r2SCAN+rVV10 gives Br2Hg2PbS2 (space group I212121) a formation enthalpy of -0.55 eV per atom.
r2SCAN+rVV10 gives CReY (space group P42/mmc) a formation enthalpy of -0.07 eV per atom.
r2SCAN gives AgGeZr (space group P4/nmm) a formation enthalpy of -0.49 eV per atom.
r2SCAN predicts that AsK2Mn2P (space group P4mm) has a formation enthalpy of -0.69 eV per atom.
r2SCAN+rVV10 predicts that AgBSe4Sn (space group Pc) has a formation enthalpy of -0.24 eV per atom.
r2SCAN predicts that HNa3Se (space group Pm-3m) has a formation enthalpy of -0.85 eV per atom.
r2SCAN predicts that CaGeSb2 (space group P4/mmm) has a formation enthalpy of -0.29 eV per atom.
r2SCAN+rVV10 gives AsNaS2 (space group P21/c) a formation enthalpy of -0.71 eV per atom.
r2SCAN+rVV10 predicts that CeCl6Cs2 (space group Fm-3m) has a formation enthalpy of -2.42 eV per atom. Measurements on CeCl6Cs2 (phase not stated) find a formation enthalpy of -1974.1 kJ/mol (298 K).
r2SCAN gives AgLaLu2 (space group P4/mmm) a formation enthalpy of -0.09 eV per atom.
r2SCAN+rVV10 predicts that Br8ThTi (space group I-4) has a formation enthalpy of -1.51 eV per atom.
r2SCAN+rVV10 predicts that CLaNb2Si2 (space group P4/mmm) has a formation enthalpy of -0.68 eV per atom.
r2SCAN+rVV10 predicts that CaGeLi2O4 (space group I-42m) has a formation enthalpy of -2.50 eV per atom.
PBE gives B4N3Ti5 (space group P-3m1) a formation enthalpy of -1.36 eV per atom.
r2SCAN+rVV10 predicts that HgSe3Si (space group P42/mnm) has a formation enthalpy of -0.38 eV per atom.
r2SCAN predicts that NaAl(PO4)F (space group C2/c) has a formation enthalpy of -2.94 eV per atom.
r2SCAN+rVV10 predicts that BaNiSi (space group Pnma) has a formation enthalpy of -0.53 eV per atom.
r2SCAN gives F6HfPb (space group R-3) a formation enthalpy of -3.51 eV per atom.
r2SCAN gives SrS3 (space group P-421m) a formation enthalpy of -1.20 eV per atom.
r2SCAN predicts that Cd4La2O2Rh3 (space group I4/mmm) has a formation enthalpy of -1.07 eV per atom.
r2SCAN+rVV10 gives HgRb2Te2 (space group Cmc21) a formation enthalpy of -0.87 eV per atom.
r2SCAN predicts that H3I3OPb (space group Ama2) has a formation enthalpy of -0.70 eV per atom.
PBE predicts that B2Se4Ta (space group P3m1) has a formation enthalpy of -0.42 eV per atom.
r2SCAN+rVV10 predicts that FLi (space group P42/mnm) has a formation enthalpy of -3.14 eV per atom. As measured, FLi (Fm-3m) has a formation enthalpy of -147.45 kcal/mol (single crystal, 298.15 K).
r2SCAN predicts that TlPb6S7 (space group P-1) has a formation enthalpy of -0.61 eV per atom.
r2SCAN gives AsB2Ir5Mg2 (space group P4/mbm) a formation enthalpy of -0.46 eV per atom.
rev-vdW-DF2 gives BrFTl2 (space group I-4m2) a formation enthalpy of -1.26 eV per atom.
r2SCAN predicts that As4Be4CaK (space group Cmmm) has a formation enthalpy of -0.54 eV per atom.
r2SCAN+rVV10 predicts that GeAsTe3 (space group R-3) has a formation enthalpy of -0.02 eV per atom.
r2SCAN gives IOSc (space group Pmmn) a formation enthalpy of -2.79 eV per atom.
r2SCAN+D4 gives demicheleite-(Br) (BiBrS) a formation enthalpy of -0.65 eV per atom. Experiment gives BiBrS (Pnma) a formation enthalpy of -168 kJ/mol (give or take 0.02, at 298 K, from decomposition pressures).
r2SCAN gives As2HgO6 (space group P63/mcm) a formation enthalpy of -1.14 eV per atom.